First-principles data

- rhombohedral Hf₂TaMn₃ in R-3m: MACE-MPA-0 (machine-learned potential) shear modulus (Hill average) 67.01 GPa, Young's modulus (Hill average) 180.4 GPa, elastic constant C11 293.6 GPa, elastic constant C12 124.9 GPa, elastic constant C13 146.7 GPa, elastic constant C33 346.4 GPa
- cubic CaAlF₆ in Fm-3m: LDA density of states within about 0.2 eV of the Fermi level 1.279 states/eV per atom
- orthorhombic KU₂Te₆ in Immm, +0.75% [001] uniaxial strain: r²SCAN density of states within about 0.2 eV of the Fermi level 0.403 states/eV per atom, spin polarisation near the Fermi level 75.94 %, largest spin moment on one atom 2.331 μB, energy relative to the unstrained cell 0.133 meV/atom, uniaxial stress, positive in tension 0.216 GPa
- orthorhombic Fe₃Pt₄Ga in Pmmm: r²SCAN volume 14.1 Å³ per atom
- tetragonal ScSbTe in P4/nmm: PET-OMAD-S (machine-learned potential) shear modulus (Hill average) 31.54 GPa, Young's modulus (Hill average) 81.55 GPa, elastic constant C11 102.5 GPa, elastic constant C12 64.43 GPa, elastic constant C13 41.77 GPa, elastic constant C33 94.23 GPa
- triclinic C₁₆H₁₀ZnN₄O₂ in P-1: HSE06+D3 calculated band gap 3.49 eV
- monoclinic Sr₂SnRuO₆ in C2/m: r²SCAN spin polarisation near the Fermi level -100 %, largest spin moment on one atom 1.450 μB
- trigonal NbCrMo₂C₂N₂ in P-3m1, +1.5% [11-20] uniaxial strain: GGA-PBEsol volume 9.9 Å³ per atom
- C10H20N6NiO8S2 in P-1: MACE-MPA-0+D3(BJ) (machine-learned potential) volume 10.1 Å³ per atom [experimental value: volume 9.36 Å³/atom (293 K, diffraction)]
- tetragonal In₄BiS₃ in I4/mmm, pressurized to 6 GPa: HSE calculated band gap 0.00 eV
- rhombohedral In₆AlAs₆P in R3m, (0001) biaxial strain, ε = -1%: HSE calculated band gap 0.78 eV
- rhombohedral Si₃Ge₆C in R3m, +1% [0001] uniaxial strain: GGA-PBEsol volume 19.8 Å³ per atom